First-principles data

zinc-blende CdTe (space group F-43m), -0.8% uniaxial strain along [001] by PW91 => average volume per atom 36.2 Å^3/atom [measured: unstrained CdTe (F-43m): volume = 34.01 Å³/atom (diffraction)]